{"formula": "LuCuNBr", "sg": "P3m1", "xc": "PET-OMat-S (machine-learned potential)", "average volume per atom [Å^3/atom]": 18.6}
{"formula": "trigonal TlAu₃O₂", "sg": "P3̄m1, trigonal", "xc": "MACE-MPA-0 (machine-learned potential)", "remark": "doubtful: it relaxed to a cell whose proportions differ from the given one's by over 8%", "average volume per atom [Å^3/atom]": 23.8}
{"formula": "Nb3MoCrN5", "sg": "P3m1", "case": "at 6 GPa", "xc": "PET-MAD-S 1.6 (machine-learned potential)", "average volume per atom [Å^3/atom]": 10.0}
{"formula": "TiWSi4", "sg": "Amm2", "case": "-2% uniaxial strain along [100]", "xc": "PET-MAD-S 1.6 (machine-learned potential)", "average volume per atom [Å^3/atom]": 13.7}
{"formula": "HfSnS4", "sg": "P-3m1", "case": "-1.6% uniaxial strain along [11-20]", "xc": "PET-OMAD-S+D3(BJ) (machine-learned potential)", "average volume per atom [Å^3/atom]": 20.5}
{"formula": "tetragonal ordered Sc₀.₅In₀.₅N", "sg": "P4/mmm, tetragonal", "xc": "PET-MAD-S 1.6 (machine-learned potential)", "average volume per atom [Å^3/atom]": 12.0}
{"formula": "hexagonal Nb₃CrSe₆", "sg": "P6₃22, hexagonal", "xc": "DFT-PBEsol", "average volume per atom [Å^3/atom]": 19.2}
{"formula": "orthorhombic Pt₁₀In₂CS", "sg": "Pmmm, orthorhombic", "case": "external pressure of 1.5 GPa", "xc": "DFT-PBE", "average volume per atom [Å^3/atom]": 15.6}
{"formula": "cubic LaAlO3", "sg": "Pm-3m", "xc": "SevenNet-l3i5+D3(BJ) (machine-learned potential)", "average volume per atom [Å^3/atom]": 10.8, "experimental value": "volume = 11.11 Å³/atom (diffraction)"}
{"formula": "trigonal ordered In₀.₅Ga₀.₅P₀.₅As₀.₅", "sg": "P3m1, trigonal", "xc": "DFT-PBE", "average volume per atom [Å^3/atom]": 25.1}
{"formula": "C15 Au₂Na", "xc": "DFT-PBEsol", "average volume per atom [Å^3/atom]": 20.1, "experimental value": "volume = 20.16 Å³/atom (diffraction)"}
{"formula": "tetragonal Sr₂TiPbO₆", "sg": "P4/mmm, tetragonal", "case": "external pressure of 3 GPa", "xc": "DFT-PBE", "average volume per atom [Å^3/atom]": 13.7}
{"formula": "hexagonal SbI₃ (antimony triiodide)", "sg": "P6₃, hexagonal", "xc": "PET-MAD-S 1.6+D3(BJ) (machine-learned potential)", "average volume per atom [Å^3/atom]": 41.0, "experimental value": "SbI3 (R-3): volume = 42.20 Å³/atom (diffraction)"}
{"formula": "rhombohedral FeNi₃S₈", "sg": "R3̄, rhombohedral", "xc": "DFT-PBEsol", "average volume per atom [Å^3/atom]": 13.7}
{"formula": "hexagonal ordered Sn₁.₅Ge₀.₅C", "sg": "P6₃mc, hexagonal", "case": "(112̄0)-plane biaxial strain: -1.5%", "xc": "DFT-PBEsol", "average volume per atom [Å^3/atom]": 19.2}
{"formula": "CoAg2Al", "sg": "P3m1", "case": "-0.75% uniaxial strain along [11-20]", "xc": "PET-OMat-S (machine-learned potential)", "average volume per atom [Å^3/atom]": 15.3}
{"formula": "rock-salt sodium iodide", "case": "external pressure of 4 GPa", "xc": "DFT (LDA)", "average volume per atom [Å^3/atom]": 26.7, "experimental value": "NaI (Fm-3m) at ambient pressure: volume = 33.90 Å³/atom (diffraction)"}
{"formula": "monoclinic GeSiN₂O", "sg": "P2₁, monoclinic", "xc": "PET-OMAD-S (machine-learned potential)", "average volume per atom [Å^3/atom]": 12.9}
{"formula": "BaCo2Mn2O8", "sg": "C2/m", "xc": "PBE+U", "average volume per atom [Å^3/atom]": 10.6}
{"formula": "rhombohedral ordered In₀.₆Al₀.₄P", "sg": "R3m, rhombohedral", "case": "uniaxial strain ε = +0.8% along [0001]", "xc": "MACE-MPA-0 (machine-learned potential)", "average volume per atom [Å^3/atom]": 24.2}
{"formula": "monoclinic Re₂WTiTe₈", "sg": "Pm, monoclinic", "case": "external pressure of 1 GPa", "xc": "PBE+D3(BJ)", "average volume per atom [Å^3/atom]": 23.7}
{"formula": "Ba2CdGeO5", "sg": "Pmm2", "xc": "DFT-r2SCAN", "average volume per atom [Å^3/atom]": 16.9}
{"formula": "YIr2Si2", "sg": "I4/mmm", "case": "at 9 GPa", "xc": "DFT-r2SCAN", "average volume per atom [Å^3/atom]": 15.7, "experimental value": "YIr2Si2 (P4/nmm) at ambient pressure: volume = 16.12 Å³/atom (293 K, diffraction)"}
{"formula": "rock-salt hafnium carbide", "xc": "DFT-PBE", "average volume per atom [Å^3/atom]": 12.6}